Computed values

Ti2Ta3Ge3 in P63/mcm; r2SCAN; V/N: 16.1 Å^3/atom
monoclinic La₈Sb₄Te₃ in No. 12; r2SCAN+rVV10; V/N: 35.9 Å^3/atom
PrPdPb in P-62m; r2SCAN; V/N: 24.4 Å^3/atom
ScCo5P3 in Pnma; r2SCAN; V/N: 11.5 Å^3/atom
cubic neptunium hexaboride (NpB₆) in No. 221; r2SCAN; V/N: 9.9 Å^3/atom
CaCoCH in P4/nmm; r2SCAN; V/N: 11.3 Å^3/atom
orthorhombic Cs₃Cu₂Cl₇ in No. 68; r2SCAN+U+rVV10; V/N: 28.4 Å^3/atom
monoclinic Rb₂PbSn₂Se₄ in No. 12; r2SCAN+rVV10; V/N: 31.9 Å^3/atom
BaPt4Au8 in I4/mmm; r2SCAN; V/N: 18.8 Å^3/atom
triclinic C₁₂H₁₂Br₂CdN₂O₂ in No. 2; r2SCAN+rVV10; V/N: 10.1 Å^3/atom; vs measured: volume 10.56 Å³/atom (296 K, diffraction)
orthorhombic ZrGa₂ in No. 65; r2SCAN; V/N: 17.7 Å^3/atom; vs measured: volume 17.69 Å³/atom (diffraction)
KTP-type RbSnO(AsO₄); r2SCAN; V/N: 15.9 Å^3/atom
monoclinic Zr₅Bi₂ in No. 15; r2SCAN; V/N: 23.5 Å^3/atom
DyMnGe in Pnma; r2SCAN; V/N: 19.7 Å^3/atom; vs measured: volume 19.43 Å³/atom (diffraction)
tetragonal Nd₂MgGe₂ in No. 127; r2SCAN; V/N: 24.5 Å^3/atom
monoclinic MgAlO(AsO₄) in No. 15; r2SCAN; V/N: 11.2 Å^3/atom
monoclinic Rb₂K₃Br₅ in No. 12; r2SCAN+rVV10; V/N: 37.6 Å^3/atom
NiInTiS3 in P21/m; r2SCAN; V/N: 19.5 Å^3/atom
orthorhombic KScP₂S₆ in No. 43; r2SCAN+rVV10; V/N: 27.3 Å^3/atom
Na3LaNp2Se6 in C2/m; r2SCAN+rVV10; V/N: 27.1 Å^3/atom
monoclinic Na₃LaAc₂S₆ in No. 12; r2SCAN+rVV10; V/N: 26.4 Å^3/atom
tetragonal YScNiRu in No. 99; r2SCAN; V/N: 17.6 Å^3/atom
tetragonal Ti₂FeIr₉ in No. 123; r2SCAN; V/N: 14.1 Å^3/atom
tetragonal HoAgS₂ in No. 92; r2SCAN; V/N: 22.3 Å^3/atom; vs measured: HoAgS2 (P21): volume 21.78 Å³/atom (diffraction)
monoclinic K₂PmYS₄ in No. 10; r2SCAN+rVV10; V/N: 26.3 Å^3/atom
tetragonal Zr₃Pd₁₂Ag in No. 123; r2SCAN; V/N: 15.9 Å^3/atom
rhombohedral Mg₄Rh₂CuAu in No. 166; r2SCAN; V/N: 15.3 Å^3/atom
orthorhombic Cs₂TeCl in No. 63; r2SCAN+rVV10; V/N: 48.2 Å^3/atom
orthorhombic C₄H₄N₆ in No. 43; r2SCAN+rVV10; V/N: 10.2 Å^3/atom; vs measured: volume 10.66 Å³/atom (173 K, diffraction)
orthorhombic CuAg₂Zn₃ in No. 65; r2SCAN; V/N: 14.5 Å^3/atom
C8H7Cl2NO in P21/c; r2SCAN+rVV10; V/N: 10.7 Å^3/atom
monoclinic Pd₆Au₂In in No. 12; r2SCAN; V/N: 15.9 Å^3/atom